dizinc titanate (Imma, no. 74) | hybrid DFT (HSE06) (remark: without LO-TO splitting) | highest-frequency Γ mode without LO–TO splitting 702 cm⁻¹; vs measured: Zn2TiO4 (alloy, Fd-3m): highest zone-centre phonon = 721 cm⁻¹ (295 K, polarized Raman)
Ni2PdS4 (Cmmm, no. 65), 12 GPa | DFT (PBEsol) (remark: without LO-TO splitting) | highest-frequency Γ mode without LO–TO splitting 352 cm⁻¹
zinc telluride (P6422, no. 181), +0.75% uniaxial strain parallel to [0001] | hybrid DFT (HSE06) (remark: without LO-TO splitting) | highest-frequency Γ mode without LO–TO splitting 188 cm⁻¹; vs measured: unstrained ZnTe (F-43m): highest zone-centre phonon = 176.8 cm⁻¹ (inelastic neutron scattering at room temperature)
MoZn2Al (P4/mmm, no. 123), strained +3% in shear between [100] and [001] | hybrid DFT (HSE06) (remark: without LO-TO splitting) | highest-frequency Γ mode without LO–TO splitting 336 cm⁻¹